We ran PBEsol on O$_4$Pb$_2$Si (Pnma) (pressurized to 2.5 GPa) and found that its volume is 14.2 Å³/atom. In the lab, O4Pb2Si (C2) at ambient pressure shows a volume of 16.01 Å³/atom (diffraction). We ran r2SCAN on La$_3$LuSc$_2$O$_9$ (lanthanum lutetium scandium oxide) (P3m1) (under biaxial strain of -1% in the (0001) plane) and found that its volume is 13.9 Å³/atom.